First-principles data

formula, symmetry, method, volume [Å³/atom], observed
Ba4GeAs4, P-43n, r²SCAN+rVV10, 33.4, volume = 33.56 Å³/atom (diffraction)
tetragonal Sn4BiSb5, I4/mmm, r²SCAN+rVV10, 29.1, -